Simulation summary

Compound  Symmetry  Case  lab value  Functional  Result
Ca2FeO3Cl  #129  -  ordered moment 3.89 μB (for Fe, at 4 K, by neutron diffraction, on a powder)  optB88-vdW  average DOS within approximately ±0.4 eV of the Fermi level 0.384 states/eV per atom; spin polarization around the Fermi energy -71.38 %; maximum spin magnetic moment on a single atom 3.475 Bohr magnetons
VTiNbS6  #146  on the lattice of VHfNbS6  -  PBEsol+DMFT  largest long-lived d-shell local moment in the paramagnetic state 1.333 Bohr magnetons; maximum equal-time d-shell moment 2.089 Bohr magnetons; m*/m_band 2.115
Nb3Ir2PdZnIn2  Amm2  -  -  DFT-PBEsol  mean atomic volume 16.4 Å³/atom
SrHgIn3  #107  -  -  DFT-PBEsol  average DOS within approximately ±0.2 eV of the Fermi level 0.253 states/eV per atom